CuBS2 (space group Pna21)
functional: HSE
computed band-gap energy: 3.3 eV
measured: CuBS2 (I-42d): optical gap 3.61 eV (at an unstated temperature, by diffuse reflectance, on a powder)